DFT results

When unstrained BeO (P63mc) is measured, the band gap is 10.6 eV. Within r2SCAN0, BeO (P42/mnm) (-1% uniaxial strain along [001]) is found to have a theoretical minimum direct energy gap of 10.43 eV.

Measurements on unstrained ZnSe (cubic, F-43m) find a band gap of 2.8 eV. zinc selenide (+3% uniaxial deformation along [001]) was studied in GW (G0W0@HSE06), where its theoretical minimum direct energy gap equals 2.819 eV.

the rubidium scandium chloride RbSc2Cl7 (Cmmm) ((001) in-plane biaxial strain of +3%, no out-of-plane cell relaxation) was studied in r2SCAN, where its theoretical minimum direct energy gap equals 2.849 eV.

Within HSE06, Sr2GaO3H (I4mm) is found to have a theoretical minimum direct energy gap of 4.599 eV.

Within MGGAC, the silver thallium telluride AgTlTe (Pnma) is found to have a theoretical minimum direct energy gap of 1.198 eV.

B4NAs2Bi (I-4) was studied in r2SCAN+SOC, where its theoretical minimum direct energy gap equals 0.466 eV.

MgAu2SiTe4 (I-42m) was studied in PBE0, where its theoretical minimum direct energy gap equals 1.306 eV.

Within r2SCAN, Mg4ZnO5 (Immm) is found to have a theoretical minimum direct energy gap of 4.395 eV.

Ag2CdSiSeTe3 (Cm) was studied in HSE06, where its theoretical minimum direct energy gap equals 1.097 eV.

BaCa2SeO6 (R-3) (under biaxial strain of -1% in the (0001) plane) was studied in HSE06, where its theoretical minimum direct energy gap equals 5.046 eV, its strain energy E_s equals 2.208 meV per atom and its average in-plane stress (tensile positive) equals -2.543 GPa.

the indium gallium aluminum arsenide InGa2AlAs4 (Pmm2) was studied in GW (G0W0@PBEsol), where its theoretical minimum direct energy gap equals 1.166 eV.

Rb2Li2SSe (P4mm) (keeping the K2Li2SSe lattice) was studied in HSE06, where its theoretical minimum direct energy gap equals 4.040 eV.

Within HSE06, Li2BaSe2 (I4/mmm) (on the lattice of Li2BaTe2) is found to have a theoretical minimum direct energy gap of 2.865 eV.

Within r2SCAN, the zinc gallium tin nitride ZnGa2SnN4 (Pmm2) is found to have a theoretical minimum direct energy gap of 0.263 eV.

the bismuth aluminum fluoride BiAlF6 (R-3) (keeping the BiGaF6 lattice) was studied in HSE06, where its theoretical minimum direct energy gap equals 7.256 eV.

CsRbAgSb (Ama2) (+1.5% biaxial strain in the (001) plane) was studied in GW (G0W0@HSE06), where its theoretical minimum direct energy gap equals 2.145 eV.

the hafnium tin sulfide HfSn2S6 (R-3) was studied in HSE06+D3(BJ), where its theoretical minimum direct energy gap equals 1.867 eV.

Cs2PbBrI3 (Immm) ((001) in-plane biaxial strain of +1.6%, no out-of-plane cell relaxation) was studied in HSE06, where its theoretical minimum direct energy gap equals 2.559 eV.

Sr3Bi2Se4Te2 (R-3m) (keeping the Sr3Bi2S4Te2 lattice) was studied in HISS, where its theoretical minimum direct energy gap equals 1.338 eV.

Within HSE06, Ca3SbBrCl2 (P4/mmm) is found to have a theoretical minimum direct energy gap of 2.581 eV.

AuBC4N4 (P-43m) (keeping the CuBC4N4 lattice) was studied in ωB97X, where its theoretical minimum direct energy gap equals 10.31 eV.

Mg6SO3Se2 (P1) ((100) in-plane biaxial strain of +3%, no out-of-plane cell relaxation) was studied in r2SCAN, where its theoretical minimum direct energy gap equals 2.181 eV.

Experiment gives N2 (Pa-3) an optical gap of 8.5 eV (film, 6 K, VUV absorption). Within HSE06+D3, nitrogen (P63/mmc) (external pressure of 1 GPa) is found to have a theoretical minimum direct energy gap of 8.981 eV.

Within PBEsol, the sodium lithium zinc selenide NaLiZnSe2 (P3m1) is found to have a theoretical minimum direct energy gap of 1.095 eV.

Within DD-r2SCANH, ZnAlAsO (Pca21) is found to have a theoretical minimum direct energy gap of 1.951 eV.

the scandium zinc hafnium oxide Sc2ZnHfO6 (R3) was studied in r2SCAN+D3(BJ), where its theoretical minimum direct energy gap equals 4.967 eV.

calcium magnesium oxide (P4/nmm) was studied in HSE06, where its theoretical minimum direct energy gap equals 4.622 eV.

Within HSE06, the indium gallium aluminum phosphide In2GaAlP4 (P3m1) is found to have a theoretical minimum direct energy gap of 1.548 eV.

Within HSE06, GaAlB2N4 (R3m) is found to have a theoretical minimum direct energy gap of 5.037 eV.

Within DSH, Al6WO12 (R-3) is found to have a theoretical minimum direct energy gap of 5.903 eV.

Within PBEsol+D3(BJ), CaInO2I (C2/m) is found to have a theoretical minimum direct energy gap of 1.890 eV.

Within PBE0-1/3, gamma-triphosphorus pentanitride (Imm2) is found to have a theoretical minimum direct energy gap of 6.383 eV.